Calculated properties

| Crystal | Space group | Case | Method | Remark | Result | measured |
|---|---|---|---|---|---|---|
| K2AuAgO4 | Amm2 | (010) surface, 8.6 Å film | MACE-MPA-0 (machine-learned potential) | - | surface energy γ 0.2 J/m2 | - |
| arsenopyrite-type RhSb2 | - | - | PET-OMat-S+D3(BJ) (machine-learned potential) | - | average volume per atom 22 A^3/atom | volume 21.58 Å³/atom (diffraction) |
| SrNi2Si2N | No. 139 | substitutional La impurity at the Sr site, 1/5 substitution | SOGGA11 | doubtful: it includes the strain energy of another functional's geometry | ΔE_sub -1.2 eV | - |
| LaZnSbS | No. 166 | substitutional P impurity at the Sb site, 1/8 substitution | HSE06 | - | calculated maximum gap around the Fermi energy 0.365 eV; calculated energy of the lowest unoccupied state relative to the highest occupied state 0.365 eV | - |
| CuGaSiSe4 | No. 82 | neutral Si-site vacancy, 35-atom supercell, referenced to the pure elements | vdW-DF-C09 | doubtful: it includes the strain energy of another functional's geometry | formation energy 2.7 eV | - |
| CaScGa | P4/nmm | - | r²SCAN+SOC | doubtful: the average over energy may be far from the value at the Fermi level itself, and can even change the other way | density of states within about 0.4 eV of the Fermi energy 0.539 states/eV per atom | - |
| KNa2Sb | No. 225 | (110) surface, film thickness 8.2 Å | HSE06 | - | calculated min. direct gap 0.696 eV | bulk KNa2Sb (Fm-3m): band gap 1.0 eV |
| MgLaNO | No. 29 | - | HSE06 | - | calculated maximum gap around the Fermi energy 2.546 eV; calculated energy of the lowest unoccupied state relative to the highest occupied state 2.546 eV | - |
| LaRhNiSi2 | P4/nmm | (100) surface, 8.2 Å film | HSE06 | doubtful: it includes the strain energy of another functional's geometry | surface energy γ 1.7 J/m2 | - |
| Ag5Sn | No. 12 | - | PET-OMAD-S (machine-learned potential) | - | formation energy from the elements 0.0 eV/atom | - |
| Ni2H | P-3m1 | neutral H vacancy, 27-atom cell, Ni-rich | r2SCAN | - | formation energy 0.2 eV | - |
| ZrSeS | No. 74 | - | r2SCAN | - | Debye characteristic temperature from elastic data 280.8 K | - |
| Si5C | P2/m | neutral Si interstitial, 24-atom cell | r2SCAN | - | density of states within about 0.4 eV of the Fermi energy 0.080 states/eV per atom | - |
| TiAl2 | No. 65 | substitutional Mn impurity at the Ti site, 1/12 substitution | PBEsol | - | density of states within about 0.4 eV of the Fermi energy 0.502 states/eV per atom; spin polarization near E_F 2.23 %; net magnetic moment of the simulation cell (spin only) 2.634 μ_B; highest spin moment of any atom 2.623 μ_B | - |
| CsTiSeS2 | No. 2 | - | AM05 | doubtful: it includes the strain energy of another functional's geometry | formation energy from the elements -1.3 eV/atom | - |
| Au3Cu2 | No. 139 | substitutional Pt impurity at the Cu site, 1/10 substitution | PBEsol | - | density of states within about 0.4 eV of the Fermi energy 0.281 states/eV per atom | - |
| Mg2Cd4Se2S3Te | Cm | - | HSEsol | - | calculated bandgap energy 1.7 eV | - |
| Cs2CdNiF6 | No. 225 | neutral native F interstitial, 30-atom supercell | PBEsol | not the ground state | calculated maximum gap around the Fermi energy 0.709 eV; calculated energy of the lowest unoccupied state relative to the highest occupied state 0.019 eV | - |
| ScGaAl4N6 | No. 156 | neutral Al-site vacancy (site 4 of 4), 36-atom supercell | PBEsol | - | net magnetic moment of the simulation cell (spin only) 3 μ_B; highest spin moment of any atom 0.473 μ_B | - |
| HfTa4Nb2C7 | No. 2 | neutral H interstitial defect, 28-atom supercell | r2SCAN | - | largest atomic shift in the host crystal 0.159 Å | - |
| Y2CI2 | No. 166 | atomically thin sheet, 2-layer slab | rSCAN | - | directionally averaged hole effective mass (harmonic mean) 0.366 m_e | - |
| CaPtCuGa2 | I-4m2 | neutral Cu vacancy, 25-atom cell | HSE06 | - | density of states within about 0.4 eV of the Fermi energy 0.376 states/eV per atom | - |
| Au5In2 | No. 15 | - | PBEsol | without LO-TO splitting | maximum zone-center phonon frequency (no LO-TO splitting) 157 1/cm | - |
| Ru3Rh2CoAl6 | No. 12 | - | r2SCAN | doubtful: the average over energy may be far from the value at the Fermi level itself, and can even change the other way | density of states within about 0.4 eV of the Fermi energy 0.371 states/eV per atom | - |